First-principles data

Q: What does r²SCAN give for double perovskite Ca3ReO6?
A: The ρ_calc is 5.23 g/cc, the energy above the lowest-energy combination of other phases is 6 meV atom⁻¹ and the cohesive energy (E_coh) is 5.84 eV atom⁻¹.

Task: estimate the HSE06 result for Na2C2O4 (disodium oxalate) (space group Immm).
Answer: E_f -1.57 eV atom⁻¹
In the lab, Na2C2O4 (P21/c) shows a formation enthalpy of -1323 kJ/mol, or -1.714 eV/atom (powder, 298.15 K, solution calorimetry).

Q: What does r²SCAN give for MnNiGe (space group P4/nmm)?
A: The volume per atom is 13.5 Å³/atom.

Q: What does r²SCAN give for LaMn2Ni4 (space group P63/mmc)?
A: The volume per atom is 14.8 Å³/atom.

Q: What does r²SCAN+U give for LiFeF4 (space group I-4)?
A: The E_f is -2.67 eV atom⁻¹.

Q: What does GGA-PBE give for Cs5Sr2Sb3 (space group I4/mmm)?
A: The volume per atom is 50.0 Å³/atom.

Q: What does r²SCAN+rVV10 give for InSeI (space group P3m1)?
A: The calculated energy gap is 1.67 eV.

Task: estimate the r²SCAN result for LaPt2Al (space group I41/amd).
Answer: volume per atom 20.6 Å³/atom

Q: What does r²SCAN+rVV10 give for Ca2CdCl6 (space group C2/c)?
A: The ρ_calc is 2.95 g/cc, the energy above the lowest-energy combination of other phases is 71 meV atom⁻¹ and the cohesive energy (E_coh) is 3.79 eV atom⁻¹.

Task: estimate the r²SCAN+rVV10 result for Na2Ir(OH)6 (space group P-1).
Answer: volume per atom 8.6 Å³/atom

Task: estimate the HSE06 result for Ra2Ba2Ta2O9 (space group P-3m1).
Answer: calculated energy gap 4.76 eV

Task: estimate the r²SCAN result for KNiCoTe2 (space group I-4m2).
Answer: ρ_calc 5.61 g/cc, energy above the lowest-energy combination of other phases 84 meV atom⁻¹, cohesive energy (E_coh) 3.36 eV atom⁻¹ and density of states at the Fermi level 0.45 per eV per atom

Q: What does r²SCAN give for CeTi2Te6 (space group R-3)?
A: The ρ_calc is 5.72 g/cc, the energy above the lowest-energy combination of other phases is 116 meV atom⁻¹ and the cohesive energy (E_coh) is 3.94 eV atom⁻¹.

Task: estimate the r²SCAN result for Mn3FePt5Ga (space group P4/nmm).
Answer: magnetic moment per atom 0.00 μ_B/atom

Q: What does r²SCAN give for BaB2O4 (barium borate) (space group P21/c)?
A: The magnetic moment per atom is 0.00 μ_B/atom.

Task: estimate the r²SCAN+rVV10 result for CsHf2Se6 (space group Immm).
Answer: volume per atom 26.0 Å³/atom

Q: What does HSE06 give for half-Heusler TaIrGe?
A: The calculated energy gap is 1.62 eV.
As measured, it has a band gap of 1.64 eV (cubic half-Heusler (LiAlSi-type), ceramic, 300 K, UV-vis diffuse reflectance).

Q: What does r²SCAN give for Pd2Th3O8 (space group I4/mmm)?
A: The volume per atom is 14.0 Å³/atom.

Task: estimate the r²SCAN+U result for Rb3Ni3PtO8 (space group R-3c).
Answer: E_f -1.18 eV atom⁻¹

Q: What does GGA-PBE give for Sr3BrClF4 (space group Cmmm)?
A: The magnetic moment per atom is 0.00 μ_B/atom.

Task: estimate the r²SCAN result for LiNiFeF6 (space group P42nm).
Answer: ρ_calc 4.03 g/cc, energy above the lowest-energy combination of other phases -13 meV atom⁻¹ and cohesive energy (E_coh) 4.43 eV atom⁻¹

Task: estimate the r²SCAN+rVV10 result for CsGa4As3S2 (space group P-4m2).
Answer: ρ_calc 4.85 g/cc and cohesive energy (E_coh) 3.55 eV atom⁻¹

Q: What does r²SCAN give for K4TeO5 (space group I4)?
A: The electronic dielectric permittivity εel (r2SCAN meta-GGA) is 2.75.

Task: estimate the r²SCAN+rVV10 result for Y2Ac3Te3 (space group P63/mcm).
Answer: E_f -1.12 eV atom⁻¹